| formula | symmetry | system | theory | remark | result | lab value |
|---|---|---|---|---|---|---|
| GaPd<sub>2</sub>Mg | P4/mmm | - | LDA | - | E<sub>f</sub> -0.71 eV atom⁻¹ | - |
| β-cobalt pyrophosphate | - | - | r²SCAN | - | magnetization M 0.55 Bohr magnetons per atom | - |
| platinum disulfide (PtS<sub>2</sub>) | P6<sub>3</sub>mc | - | r2SCAN+rVV10 | - | ρ 7.430 g/cm³; average nearest-neighbor distance ⟨d<sub>NN</sub>⟩ 2.387 Å; cell length a 3.538 Å; unit-cell parameter c 10.69 Å; average Pt-site bond length (6 nearest neighbors) 2.388 Å | PtS2 (P-3m1): density 7.66 g/cm³ (298 K) |
| PZT 50/50 (Pb<sub>2</sub>ZrTiO<sub>6</sub>) | Cm | -4.5% biaxial strain in the (010) plane | r²SCAN | - | volume 13.0 Å3/atom | - |
| AgLa<sub>2</sub>F<sub>8</sub> | C2/m | - | PET-MAD-S 1.6 (machine-learned potential) | - | volume 16.6 Å3/atom | - |
| Au2SnBi2 | P21/m | - | HISS | - | calculated band-gap energy 0.00 eV | - |
| Al<sub>3</sub>Ga<sub>2</sub>InAs<sub>6</sub> | P3m1 | - | HSE06 | - | E<sub>f</sub> -0.51 eV atom⁻¹ | - |
| Hf<sub>2</sub>MgCaO<sub>6</sub> | Imm2 | - | evGW0@r2SCAN | - | calculated smallest direct gap 6.037 eV | - |
| Pb2SeS3 | Fmm2 | - | LDA | - | frequency of the highest optical mode at Γ in the computed cell 458.6 cm⁻¹ | - |
| Sn<sub>3</sub>GeO<sub>8</sub> | P-4m2 | at 10 GPa | r2SCAN+D3(BJ)-ATM | without LO-TO splitting | ω<sub>max</sub>(Γ) 860 cm⁻¹ | - |
| Sn<sub>2</sub>ZnMg<sub>3</sub>O<sub>8</sub> | R-3m | - | BLYP | - | average high-frequency dielectric constant 3.958; static refractive index n(0) averaged over directions 1.990 | - |
| Cr3Si-type RhNb<sub>3</sub> | - | - | MACE-MPA-0 (machine-learned potential) | without LO-TO splitting | ω<sub>max</sub>(Γ) 252 cm⁻¹ | - |
| silver thiophosphate (Ag<sub>3</sub>PS<sub>4</sub>) | P-43m | +1% biaxial strain in the (111) plane | r²SCAN | - | volume 22.0 Å3/atom | unstrained Ag3PS4 (Pmn21): volume 21.32 Å³/atom (diffraction) |
| AlTaZrC | P-3m1 | - | r²SCAN | - | volume 15.7 Å3/atom | - |
| CuIrMoV | Pmmm | - | WC | - | volume 13.4 Å3/atom | - |
| VZr<sub>2</sub>C<sub>2</sub>N | P-3m1 | - | LDA (VWN) | - | electronic DOS in a window of about ±0.2 eV centered on the Fermi energy 0.240 states/eV per atom | - |
| Ba3AlO | Pm-3m | - | HSE06 | - | wavenumber of the lowest-lying optical phonon at the Brillouin zone centre (negative if imaginary) 40.15 cm⁻¹ | - |
| NiSbSe | Pmn2<sub>1</sub> | - | r2SCAN-L | doubtful: it includes the strain energy of another functional's geometry | E<sub>f</sub> -0.30 eV atom⁻¹ | - |
| C2ClNO | P-1 | - | vdW-DF-cx | without LO-TO splitting | ω<sub>max</sub>(Γ) 2212 cm⁻¹ | - |
| BiAu<sub>2</sub>In | Pm | at 8 GPa | TM | - | electronic DOS in a window of about ±0.2 eV centered on the Fermi energy 0.360 states/eV per atom; Fermi-surface average of v<sub>F</sub> 10.08 10⁵ m/s | - |
| VRhSb | F-43m | at 2.5 GPa | MACE-MPA-0 (machine-learned potential) | without LO-TO splitting | ω<sub>max</sub>(Γ) 189 cm⁻¹ | - |
| Ag2ThAu2Se4 | C2/m | - | PBEsol | - | Debye temperature derived from elastic moduli 128.9 K | - |
| Al<sub>2</sub>La<sub>4</sub>O | I4/mmm | - | HSE03 | - | wavenumber of the lowest-lying optical phonon at the Brillouin zone centre (negative if imaginary) 48.67 cm⁻¹ | - |
| SnBe<sub>2</sub>SiP<sub>4</sub> | I-4 | - | HSE06 | - | calculated band-gap energy 1.66 eV | - |